DFT results

TASK run on GeMg₄Se₅ [No. 87], +0.5% (001) biaxial strain finished: theoretical bandgap = 1.56 eV
DFT-HSE06 run on CoTa₂ [No. 140], -3% (001) biaxial strain finished: theoretical bandgap = 0.00 eV; vs lab value: unstrained CoTa2 (C16, I4/mcm): band gap = 0 eV (a metal, no gap)
AM05 run on SrCuIn [C2/m], on the lattice of SrAgIn finished: theoretical bandgap = 0.00 eV
DFT-HSE06 run on Al₂SiTi₃Zr₃ [No. 189], in the Zr₃Ti₃Sn₂Si lattice finished: theoretical bandgap = 0.00 eV
DFT (LDA) run on Ba₂CoO₃ [No. 71] finished: theoretical bandgap = 0.00 eV
DFT-HSE06 run on AuHfPt₂ [No. 139], -0.5% (001) biaxial strain finished: theoretical bandgap = 0.00 eV
optB88-vdW run on CsRbSe₂ [No. 26] finished: theoretical bandgap = 1.12 eV
DFT-HSE06 run on Cs2Cd2SPo2 [C2/m], +2% uniaxial strain along [001] finished: theoretical bandgap = 1.72 eV
TM run on cubic perovskite SrFeO3 [Pm-3m], +3% uniaxial strain along [001] finished: theoretical bandgap = 0.00 eV; vs lab value: SrFeO3 (Pm-3m): band gap = 0.0 eV (film, ellipsometry)
QSGW run on Li₂O₆TeTi [No. 146] finished: theoretical bandgap = 6.35 eV; vs lab value: Li2O6TeTi (Pnn2): band gap = 3.67 eV
DFT-PBEsol run on A15 AuTa₃, -1% (001) biaxial strain finished: theoretical bandgap = 0.00 eV; vs lab value: unstrained AuTa3 (A15, Pm-3n): band gap = 0 eV (a metal, no gap)
DD-r2SCANH+SOC run on Cd₂MgO₆W [No. 146] finished: theoretical bandgap = 4.63 eV
DFT-HSE06 run on InN₄Sc₂Y [No. 8] finished: theoretical bandgap = 2.03 eV
rSCAN run on AlAs [No. 136], uniaxially strained by -1.2% along [110] finished: theoretical bandgap = 1.69 eV; vs lab value: unstrained AlAs (zincblende, F-43m): band gap = 2.15 eV (300 K, indirect, excitonic gap, photoluminescence)
DFT-HSE06 run on LiNO₃ [No. 155] finished: theoretical bandgap = 4.90 eV
HSEsol run on ceria (CeO₂) [No. 225], -1.6% (001) biaxial strain finished: theoretical bandgap = 3.64 eV; vs lab value: unstrained CeO2 (fluorite, Fm-3m): band gap = 3.2 eV (single crystal, UV-visible absorption)
LDA+U run on BaCo₂Ge₂ [No. 139], in the CaCo₂Ge₂ lattice finished: theoretical bandgap = 0.00 eV
MS1 run on MoSnZr₆ [No. 200] finished: theoretical bandgap = 0.00 eV
DD-r2SCANH run on SiO2 [P21/c], -1.5% biaxial strain in the (100) plane finished: theoretical bandgap = 10.48 eV; vs lab value: unstrained SiO2 (amorphous, fused silica): band gap = 9.0 eV (298 K)
AM05 run on Ca₃Nb₂O₉Sr [No. 164] finished: theoretical bandgap = 3.01 eV
HISS run on Cd₃Ge₂Si₂Sr₂Zn [No. 5] finished: theoretical bandgap = 0.00 eV
optB88-vdW run on AlLa₃O [No. 221] finished: theoretical bandgap = 0.00 eV
DFT-HSE06 run on RbInSe [Cmcm], +2% uniaxial strain along [010], other dimensions held finished: theoretical bandgap = 0.34 eV
DFT-r2SCAN run on AlB₂N₃ [No. 36], +1% (001) biaxial strain finished: theoretical bandgap = 4.92 eV